DFT results

Compound	Space group	Functional	Cell volume per atom [Å^3/atom]	observed
InAs	P63/mmc	r2SCAN-L	23.6	InAs (F-43m): volume = 27.79 Å³/atom (diffraction)
Ta2Zr3Hf3N2	Fmmm, #69	DFT (PBEsol)	17.4	-